Calculated properties

HSE06+D3 gives hexagonal Pb3Zr5 in P6_3/mcm a ΔHf of -0.46 eV atom⁻¹. Measurements on it find a formation enthalpy of -404 kJ/mol (give or take 0.032, by direct synthesis calorimetry). rev-vdW-DF2 gives RbSb in P212121 a calculated band gap Eg of 0.57 eV. In experiments on it, the band gap is 0.88 eV. B3LYP gives δ-SnAu in P6_3/mmc a ΔHf of -0.09 eV atom⁻¹. Measurements on it find a formation enthalpy of -30.5 kJ/mol (hexagonal, 298 K). BEEF-vdW gives Pb3(B3O7)(NO3) in Pnma a volume per atom of 14.8 A^3/atom. In experiments on it, the volume is 13.46 Å³/atom (293 K, diffraction). HSE06 predicts that skutterudite cobalt triarsenide in Im-3 (geometry optimized with r2SCAN) has a calculated smallest direct band-gap energy Eg,dir of 0.65 eV. Measurements on it find a band gap of 0.18 eV (polycrystal, approximate, thermal activation, hot-pressed, Hall coefficient vs temperature). B3LYP predicts that cubic scandium(III) fluoride in Pm-3m has a ΔHf of -4.36 eV atom⁻¹. When it is measured, the formation enthalpy is -1629.2 kJ/mol (298 K). RPBE predicts that orthorhombic neodymium scandium oxide in Pnma has a polycrystalline shear modulus G of 76.4 GPa, an isotropic modulus of elasticity E of 195 GPa, a ν_iso of 0.277, a C11 of 256 GPa, a C12 of 98.6 GPa and a C13 of 104 GPa. BLYP predicts that AlB2-type titanium diboride in P6/mmm has a C33 of 414 GPa, a C44 of 222 GPa and a C66 of 268 GPa. Experiment gives it a C33 of 432 GPa (single crystal, dynamic resonance), a C44 of 262.6 GPa (single crystal, 300 K) and a C66 of 299 GPa (single crystal, 300 K, rectangular parallelepiped resonance). vdW-DF-cx predicts that Nb2SnC MAX phase in P63/mmc has an a-axis length of 3.241 Å and a c lattice constant of 13.752 Å. Experimentally, Nb2SnC (P63/mmc) has a = 3.243, c = 13.774 Å (293 K, powder XRD). RPBE, Reuss's bound, as under hydrostatic pressure predicts that orthorhombic sodium nitrite in Imm2 has an incompressibility of 18 GPa. Measurements on it find a bulk modulus of 21.9 GPa (single crystal, X-ray diffraction in a diamond anvil cell). PBE gives B2 thallium monochloride a ΔHf of -1.01 eV atom⁻¹. In the lab, it shows a formation enthalpy of -204.1 kJ/mol (298 K). r2SCANh predicts that chalcopyrite-type zinc silicon diphosphide has a volume per atom of 18.9 A^3/atom. G0W0 and the Bethe-Salpeter equation, for the lowest exciton, which may be dark or indirect gives CaTa4O11 in P6322 (on the r2SCAN structure) (remark: estimated for the indirect exciton, with the direct one at 5.00 eV) a calculated Eg,opt of 4.90 eV. In the lab, it shows a band gap of 4.4 eV (powder). r2SCAN+rVV10, corrected for spin-orbit coupling predicts that CsIO3 in R3m has a calculated band gap Eg of 3.11 eV. In experiments on it, the band gap is 4.2 eV (powder). r2SCAN0 predicts that cubic V4AlS8 in F-43m has a volume per atom of 18.7 A^3/atom. G₀W₀@r2SCAN, plus r2SCAN's shift by spin-orbit coupling gives monoclinic Zn2MoO7Te in P2_1 (geometry optimized with r2SCAN) a calculated smallest direct band-gap energy Eg,dir of 5.77 eV. HSE06 predicts that monoclinic dipotassium trimolybdate in C2/c has an electronic part of the relative permittivity (εel) of 2.86. r2SCANh predicts that terbium iron garnet (TbIG) has a ΔHf of -2.65 eV atom⁻¹. r2SCAN gives cubic Laves phase Ir2Lu an a-axis length of 7.469 Å. Experiment gives Ir2Lu (Fd-3m) a = 7.453 Å (diffraction). PBEsol gives wurtzite beryllium monoxide an εs of 7.1. Experiment gives it a static permittivity of 6.6 (at 10 GHz). vdW-DF2 predicts that α-bismuth sesquioxide in P2_1/c has an a-axis length of 6.096 Å, a b-axis length of 8.464 Å, a c lattice constant of 7.702 Å and a unit-cell angle β of 112.76 degrees. Measurements on it find a = 5.849, b = 8.166, c = 7.51 Å (monoclinic alpha, P21/c setting, on the paper's own axes). evGW0 gives tetragonal Zn3P2S8 in P-4n2 (geometry optimized with r2SCAN) a calculated smallest direct band-gap energy Eg,dir of 4.33 eV. Experimentally, it has a band gap of 3.12 eV (optical). r2SCAN predicts that D022 titanium trialuminide in I4/mmm has an a-axis length of 3.824 Å and a c lattice constant of 8.562 Å. Measurements on it find a = 3.84, c = 8.58 Å (D0_22). vdW-DF2 gives Ni3Sn-type LaAl3 in P63/mmc a volume per atom of 23.7 A^3/atom. r2SCAN0 gives Heusler SnNiCu2 a magnetization M of 0.00 μ_B/atom. optB86b-vdW gives K2Te in Fm-3m a ΔHf of -1.06 eV atom⁻¹. r2SCANh predicts that demicheleite-(Cl) (bismuth thiochloride) in Pnma (at the r2SCAN+rVV10 geometry) has a calculated band gap Eg of 2.66 eV. Measurements on it find a band gap of 1.9 eV (powder). revTPSS gives orthorhombic IrGe in Pnma a volume per atom of 15.3 A^3/atom. As measured, it has a volume of 15.37 Å³/atom (diffraction). AM05 predicts that MgO in Fm-3m has a sound velocity, longitudinal of 9.46 km s⁻¹, a transverse sound velocity of 5.89 km s⁻¹ and a Debye temperature θD of 912 K. Experimentally, MgO (Fm-3m) has a longitudinal speed of sound of 9.699 km/s (rock salt, 298 K, Hill average from single-crystal constants, ultrasonic pulse), a transverse speed of sound of 6.039 km/s (rock salt, 293 K, Hill average of single-crystal constants, resonance) and a Debye temperature of 950 K (cubic, single crystal). r2SCAN gives rhombohedral cesium triiodogermanate a ΔHf of -0.94 eV atom⁻¹. PBEsol predicts that cubic gadolinium sesquioxide has an a-axis length of 10.724 Å. In the lab, Gd2O3 (Ia-3) shows a = 10.82 Å (cubic, powder XRD). BEEF-vdW predicts that cubic Sn3Ce in Pm-3m has an a-axis length of 4.776 Å. In the lab, Sn3Ce (Pm-3m) shows a = 4.722 Å (ordered Cu3Au type).